Relaxed structures from a DFT study of As on O's site in SnO2 (P42/mnm); As relaxed off the site, like an interstitial beside a vacancy

They can include metastable forms, forms that only their symmetry keeps from distorting, and reference structures, such as a clean host or a free molecule. Many lattices were held, and may come from another functional.

A supercell with the defect (1 As, 47 O and 24 Sn atoms, charge +5), relaxed in r2SCAN:
72
Lattice="9.5296 0 0 0 9.5296 0 0 0 9.6208" pbc="T T T"
Sn 4.732 0.009 0
O 6.171 1.499 0
As 9.476 1.645 0.003
O 8.289 3.066 0.002
O 3.219 3.237 0
Sn 4.752 4.715 0
Sn 0.036 4.779 0
O 6.164 6.172 0
O 1.392 6.371 0
Sn 0.16 7.998 0
O 3.322 8.029 0
O 7.79 8.136 0
O 8.632 0.978 1.428
O 8.648 5.798 1.523
O 3.773 0.925 1.591
O 0.917 3.796 1.565
O 5.664 3.827 1.598
O 3.831 5.584 1.604
Sn 6.976 7.111 1.638
O 1.052 8.616 1.626
O 5.596 8.609 1.614
Sn 6.993 2.337 1.675
Sn 2.512 2.492 1.735
Sn 2.586 7.138 1.695
O 1.422 1.483 3.146
O 8.068 3.307 3.14
O 8.062 8.12 3.118
Sn 4.739 0.008 3.246
Sn 9.507 4.793 3.205
O 1.474 6.201 3.161
Sn 0.022 9.515 3.204
O 6.232 1.409 3.256
O 3.337 3.338 3.302
Sn 4.802 4.766 3.259
O 6.239 6.208 3.255
O 3.334 8.068 3.281
O 3.782 0.933 4.811
O 8.651 0.94 4.81
Sn 2.311 2.368 4.81
Sn 7.209 2.401 4.811
O 0.867 3.83 4.81
O 5.748 3.825 4.811
O 3.847 5.694 4.81
O 8.623 5.745 4.811
Sn 2.342 7.094 4.811
Sn 7.194 7.226 4.811
O 0.915 8.588 4.811
O 5.713 8.623 4.81
O 3.338 3.338 6.318
O 3.335 8.067 6.34
Sn 4.74 0.007 6.376
O 6.235 1.406 6.366
Sn 4.802 4.766 6.362
Sn 9.507 4.791 6.416
O 6.24 6.208 6.366
Sn 0.021 9.516 6.417
O 1.419 1.486 6.474
O 8.067 3.307 6.481
O 1.477 6.197 6.46
O 8.062 8.12 6.503
Sn 6.994 2.337 7.947
Sn 2.513 2.492 7.886
Sn 2.586 7.138 7.926
O 3.774 0.924 8.029
O 5.666 3.828 8.023
O 3.832 5.584 8.017
Sn 6.977 7.11 7.983
O 1.051 8.613 7.993
O 5.595 8.607 8.008
O 0.915 3.792 8.058
O 8.648 5.795 8.097
O 8.636 0.98 8.194

A supercell with the defect (1 As, 127 O and 64 Sn atoms, charge +5), relaxed in r2SCAN:
192
Lattice="-9.5296 -9.5296 0 9.5296 -9.5296 0 0 -9.5296 12.8278" pbc="T T T"
As -0.053 -17.459 -0.001
O -1.213 -16.021 -0.001
Sn -4.75 -14.296 -0.001
Sn 4.715 -14.322 -0.001
Sn 0.066 -14.208 -0.001
O -3.306 -12.833 -0.001
O 1.498 -12.834 -0.001
O -6.164 -11.003 -0.001
O -1.449 -11.002 -0.001
O 3.288 -10.989 -0.001
O 7.758 -10.846 -0.001
Sn -4.722 -9.524 -0.001
Sn -0.009 -9.513 -0.001
Sn 4.692 -9.51 -0.001
O -3.322 -8.052 -0.001
O 1.425 -8.01 -0.001
O 6.189 -8.046 -0.001
O -6.32 -6.32 -0.001
O -1.545 -6.174 -0.001
O 3.283 -6.176 -0.001
Sn 0.002 -4.93 -0.001
O -3.36 -3.359 -0.001
O 1.52 -3.284 -0.001
Sn 0.073 -1.875 -0.001
O -0.898 -18.081 1.45
O -0.784 -3.564 1.431
O 0.913 -15.322 1.562
O -3.809 -15.198 1.587
O -5.633 -13.393 1.613
O -0.95 -13.448 1.58
O 3.806 -13.406 1.608
Sn -2.378 -11.91 1.605
Sn 2.374 -11.896 1.614
Sn 6.958 -11.914 1.629
O -8.546 -10.518 1.554
O -3.852 -10.444 1.616
O 0.919 -10.441 1.594
O 5.59 -10.442 1.61
O -5.743 -8.627 1.584
O -0.933 -8.578 1.599
O 3.843 -8.564 1.608
Sn -2.403 -7.146 1.614
Sn 2.382 -7.135 1.608
O -3.925 -5.734 1.603
O 0.912 -5.657 1.625
Sn -2.53 -16.72 1.678
Sn 2.516 -16.594 1.747
Sn -6.936 -11.893 1.687
O 8.037 -10.945 3.128
Sn 0.03 -19.101 3.18
O -3.315 -17.664 3.249
O 1.459 -17.62 3.164
O -1.466 -15.807 3.177
Sn -4.736 -14.302 3.242
Sn -0.022 -14.325 3.215
Sn 4.769 -14.28 3.238
O 1.443 -12.876 3.181
O 6.248 -12.869 3.23
O -8.015 -12.812 3.19
O -3.294 -12.843 3.199
O -1.45 -10.995 3.193
O 3.28 -10.996 3.209
Sn -4.725 -9.505 3.237
Sn -0.002 -9.52 3.203
Sn 4.696 -9.528 3.235
O 1.458 -8.056 3.195
O -3.308 -8.039 3.211
O 3.319 -6.202 3.19
O -1.486 -6.112 3.156
Sn 0.02 -4.693 3.213
O 3.321 -15.726 3.316
O -6.177 -10.946 3.272
O 0.927 -19.993 4.792
O -0.898 -18.145 4.764
O 3.835 -18.122 4.813
Sn -2.363 -16.694 4.84
O 0.901 -15.254 4.802
O -3.819 -15.235 4.816
O 5.702 -15.211 4.816
O -5.671 -13.358 4.813
O -0.931 -13.385 4.803
O 3.846 -13.35 4.813
O 8.63 -13.306 4.79
Sn -2.375 -11.911 4.808
Sn 2.357 -11.924 4.803
Sn 7.159 -11.871 4.824
O 0.909 -10.461 4.803
O 5.676 -10.46 4.797
O -3.821 -10.444 4.82
O -0.919 -8.579 4.795
O 3.827 -8.586 4.823
Sn -2.359 -7.115 4.802
Sn 2.376 -7.121 4.791
O 0.916 -5.663 4.791
Sn 2.36 -16.697 4.874
Sn -7.135 -11.911 4.85
Sn -0.001 -23.817 6.411
O -1.452 -20.498 6.418
O 3.298 -20.505 6.434
Sn -4.76 -19.056 6.411
Sn -0.002 -19.056 6.417
O -3.285 -17.608 6.428
O 1.439 -17.602 6.444
O -6.235 -15.732 6.393
O -1.44 -15.744 6.421
O 3.295 -15.733 6.433
Sn -4.755 -14.287 6.415
Sn -0.001 -14.287 6.416
Sn 4.775 -14.287 6.411
O -8.076 -12.846 6.423
O -3.287 -12.834 6.418
O 1.454 -12.846 6.404
O 6.243 -12.834 6.408
O -1.452 -10.969 6.408
O 3.298 -10.975 6.392
Sn -4.76 -9.526 6.416
Sn -0.002 -9.526 6.409
O -3.285 -8.078 6.398
O 1.44 -8.073 6.382
O -1.439 -6.215 6.405
O -0.931 -22.915 8.023
Sn 2.357 -21.453 8.023
Sn -2.375 -21.441 8.018
O -3.821 -19.974 8.006
O 0.909 -19.99 8.024
O -5.694 -18.123 8.013
O -0.92 -18.108 8.031
O 3.827 -18.116 8.003
Sn -7.169 -16.697 7.952
Sn 2.375 -16.651 8.035
Sn 7.167 -16.694 7.986
Sn -2.359 -16.645 8.024
O -8.628 -15.254 8.024
O -3.828 -15.211 8.011
O 0.915 -15.193 8.035
O 5.711 -15.235 8.01
O 3.858 -13.358 8.013
O -5.684 -13.35 8.013
O -0.899 -13.306 8.037
Sn -2.371 -11.871 8.002
Sn 2.395 -11.912 7.976
O -3.853 -10.46 8.029
O 0.927 -10.464 8.034
O -0.898 -8.615 8.062
O -6.209 -15.726 9.511
Sn -0.021 -23.854 9.611
O -3.294 -22.372 9.627
O 1.443 -22.405 9.646
O -1.45 -20.524 9.633
O 3.28 -20.526 9.617
Sn 4.696 -19.057 9.591
Sn -4.725 -19.035 9.589
Sn -0.002 -19.05 9.623
O 6.214 -17.663 9.577
O -3.308 -17.569 9.615
O 1.458 -17.586 9.632
O 8.064 -15.808 9.649
O 3.319 -15.731 9.636
Sn -4.76 -14.281 9.589
Sn 4.794 -14.302 9.584
Sn 0.021 -14.223 9.614
O -3.282 -12.869 9.596
O 1.515 -12.813 9.636
O 3.352 -10.946 9.555
Sn 0.03 -9.572 9.646
O -8.07 -17.621 9.662
O -1.486 -15.642 9.67
O -1.492 -10.945 9.698
Sn 7 -16.72 11.148
Sn -7.014 -16.594 11.08
Sn 2.594 -11.893 11.139
O -0.95 -22.978 11.247
O 3.806 -22.936 11.218
Sn -2.378 -21.44 11.222
Sn 2.374 -21.425 11.212
O -3.852 -19.974 11.21
O 0.919 -19.971 11.233
O 5.59 -19.971 11.216
O -5.743 -18.157 11.242
O -0.934 -18.108 11.228
O 3.842 -18.093 11.218
Sn -2.403 -16.676 11.213
Sn 2.382 -16.664 11.219
O -3.925 -15.264 11.224
O 0.912 -15.187 11.201
O 5.721 -15.198 11.239
O 3.897 -13.393 11.214
Sn -2.572 -11.914 11.197
O 0.914 -24.851 11.264
O 0.984 -10.518 11.272
O 8.631 -18.082 11.377
O -0.784 -13.093 11.396

A supercell with the defect (1 As, 47 O and 24 Sn atoms, charge +5), relaxed in HSE06:
72
Lattice="9.5124 0 0 0 9.5124 0 0 0 9.5805" pbc="T T T"
As 9.453 1.671 0.001
O 8.272 3.073 -0.001
O 8.622 0.993 1.418
O 8.622 5.773 1.524
O 3.767 0.93 1.582
O 0.916 3.796 1.551
O 5.655 3.829 1.59
O 3.826 5.581 1.593
Sn 6.969 7.104 1.63
O 1.051 8.606 1.627
O 5.591 8.601 1.601
Sn 6.977 2.34 1.668
Sn 2.511 2.497 1.726
Sn 2.582 7.127 1.688
O 1.422 1.49 3.13
O 8.051 3.302 3.127
O 1.473 6.195 3.147
O 8.052 8.112 3.104
Sn 4.732 0.01 3.229
O 6.217 1.416 3.239
Sn 4.795 4.766 3.244
Sn 9.489 4.786 3.19
O 6.226 6.209 3.238
Sn 0.023 9.508 3.192
O 3.333 3.338 3.285
O 3.332 8.054 3.262
O 3.776 0.933 4.789
O 8.635 0.944 4.788
Sn 2.311 2.37 4.788
Sn 7.194 2.402 4.788
O 0.868 3.829 4.788
O 5.739 3.829 4.788
O 3.841 5.689 4.788
O 8.607 5.736 4.789
Sn 2.338 7.087 4.788
Sn 7.184 7.219 4.788
O 0.917 8.583 4.789
O 5.706 8.615 4.788
Sn 4.733 0.01 6.348
O 6.22 1.413 6.338
O 3.334 3.338 6.291
Sn 4.796 4.767 6.332
O 6.226 6.21 6.339
O 3.333 8.053 6.314
O 1.421 1.493 6.446
O 8.051 3.301 6.449
Sn 9.49 4.784 6.387
O 1.475 6.192 6.43
Sn 0.023 9.509 6.385
O 8.052 8.112 6.473
Sn 2.512 2.497 7.849
Sn 6.978 2.34 7.909
Sn 2.582 7.126 7.888
Sn 6.97 7.103 7.947
O 1.051 8.604 7.948
O 3.768 0.929 7.994
O 0.915 3.793 8.028
O 5.657 3.829 7.987
O 3.827 5.58 7.983
O 5.591 8.6 7.976
O 8.622 5.771 8.052
O 8.625 0.995 8.16
Sn 4.722 0.016 9.578
O 6.164 1.505 9.579
O 3.217 3.233 9.578
Sn 4.75 4.716 9.578
Sn 0.032 4.787 9.579
O 6.155 6.173 9.579
O 1.373 6.382 9.578
Sn 0.178 8.023 9.578
O 3.306 8.021 9.578
O 7.802 8.1 9.579

A supercell with the defect (1 As, 47 O and 24 Sn atoms, charge +5), relaxed in PBEsol:
72
Lattice="9.5435 0 0 0 9.5435 0 0 0 9.6478" pbc="T T T"
As 9.503 1.634 0.002
O 8.293 3.074 0
O 8.639 0.981 1.443
O 8.704 5.863 1.504
O 3.788 0.938 1.595
O 0.898 3.785 1.574
O 5.659 3.83 1.602
O 3.846 5.605 1.609
Sn 6.979 7.134 1.638
O 1.041 8.631 1.6
O 5.591 8.626 1.619
Sn 7.007 2.346 1.677
Sn 2.52 2.503 1.74
Sn 2.596 7.168 1.695
O 1.434 1.48 3.15
O 8.069 3.341 3.144
O 8.063 8.14 3.125
Sn 9.525 4.816 3.211
O 1.491 6.214 3.167
Sn 0.022 9.527 3.203
Sn 4.748 0.022 3.255
O 6.258 1.415 3.268
O 3.326 3.36 3.314
Sn 4.811 4.779 3.266
O 6.269 6.211 3.26
O 3.327 8.101 3.29
O 3.797 0.953 4.823
O 8.681 0.954 4.822
Sn 2.304 2.373 4.822
Sn 7.234 2.419 4.822
O 0.856 3.838 4.821
O 5.748 3.831 4.822
O 3.87 5.722 4.822
O 8.651 5.773 4.822
Sn 2.346 7.111 4.822
Sn 7.207 7.247 4.822
O 0.905 8.599 4.823
O 5.712 8.638 4.821
O 3.328 3.359 6.329
Sn 4.75 0.021 6.39
O 6.263 1.411 6.378
Sn 4.811 4.779 6.377
Sn 9.526 4.814 6.433
O 6.269 6.212 6.383
O 3.327 8.101 6.354
Sn 0.021 9.529 6.442
O 1.43 1.485 6.493
O 8.069 3.341 6.5
O 1.495 6.208 6.477
O 8.063 8.14 6.519
Sn 2.521 2.502 7.902
Sn 2.595 7.167 7.948
O 3.789 0.937 8.048
Sn 7.009 2.346 7.968
O 5.662 3.831 8.042
O 3.847 5.605 8.034
Sn 6.98 7.133 8.006
O 1.039 8.625 8.041
O 5.589 8.624 8.026
O 0.896 3.779 8.073
O 8.703 5.859 8.138
O 8.646 0.985 8.203
Sn 4.741 0.023 9.646
O 6.182 1.51 9.646
O 3.204 3.261 9.645
Sn 4.758 4.729 9.646
Sn 0.048 4.771 9.646
O 6.192 6.172 9.646
O 1.437 6.352 9.646
Sn 0.13 7.927 9.646
O 3.335 8.053 9.645
O 7.775 8.192 9.646
